First-principles data

- ordered Hf₀.₅Zr₀.₅H₂ (space group Fd-3m, cubic): PET-MAD-S 1.6 (machine-learned potential) volume 9.0 Å³ per atom
- Na₄NiV₂O₆ (sodium nickel vanadium oxide) (space group C2/m, monoclinic): PBE+U maximum local spin moment 1.760 μ_B
- ordered Si₀.₅Ge₀.₂₅Sn₀.₂₅ (space group P-6m2, hexagonal), -1.2% biaxial strain in the (0001) plane: optB88-vdW calculated energy gap 0.00 eV
- YFe5 (space group P6/mmm), -3% biaxial strain in the (0001) plane, other dimensions held: PBEsol average nearest-neighbor distance ⟨dNN⟩ 2.436 Å, minimum first-shell coordination distance d_min of Fe 2.375 Å, first-shell Fe bond distance (max.) 2.375 Å
- CdSiO2 (space group P-6m2): rev-vdW-DF2 volume 12.9 Å³ per atom
- Ba₂Br₃Fe₄P₃ (space group Amm2, orthorhombic): PBEsol volume 22.1 Å³ per atom
- NbMo3N4 (space group P-3m1), on the lattice of HfMo3N4: PBEsol mean density of states in a window of roughly ±0.2 eV centred on EF 0.470 states/eV per atom
- ZrN (space group P63/mmc), started as P-3m1: PBEsol volume 11.7 Å³ per atom [measured: ZrN (Fm-3m): volume = 11.99 Å³/atom (diffraction)]
- Sc₂InGaO₆ (scandium indium gallium oxide) (space group R3, rhombohedral), -0.75% biaxial strain in the (0001) plane: GLLB-SC calculated energy gap 6.52 eV
- Pb₂ZrSnO₆ (lead zirconium tin oxide) (space group I4mm, tetragonal): HSE06 calculated energy gap 3.41 eV
- ordered W₀.₇₅Mo₀.₂₅B₂ (space group P3m1, trigonal): PBE lattice constant a 3.019 Å, c lattice constant 14.05 Å, ρ 10.99 g cm⁻³, average nearest-neighbor distance ⟨dNN⟩ 1.941 Å, minimum first-shell coordination distance d_min of W 2.216 Å, first-shell W bond distance (max.) 2.378 Å
- InO₃P (space group R3m, rhombohedral): rev-vdW-DF2 direction-averaged hole mass mh (harmonic mean) 0.821 mₑ, Voigt–Reuss–Hill shear modulus 29.01 GPa, E_Hill 78.30 GPa, C11 146.0 GPa, C12 41.87 GPa
- InAl₂Sb₃ (indium aluminum antimonide) (space group P1, triclinic), +3% uniaxial strain along [001]: PBE (remark: doubtful: it relaxed to a cell whose proportions differ from the given one's by over 8%) direction-averaged hole mass mh (harmonic mean) 0.070 mₑ, strain-induced change in total energy 6.011 meV per atom, axial stress under uniaxial loading (tensile positive) 1.988 GPa
- YNi₂Si₂ (yttrium nickel silicide) (space group I4/mmm, tetragonal): revTPSS volume 14.6 Å³ per atom [measured: volume = 14.97 Å³/atom (diffraction)]
- Sr₂HfTiO₆ (strontium hafnium titanium oxide) (space group I4/m, tetragonal), +2% uniaxial strain along [110]: PBE strain-induced change in total energy 3.664 meV per atom, axial stress under uniaxial loading (tensile positive) 4.602 GPa
- Ba2SrMn2O6 (space group I4/mmm): PBE+U lattice constant a 3.972 Å, c lattice constant 21.20 Å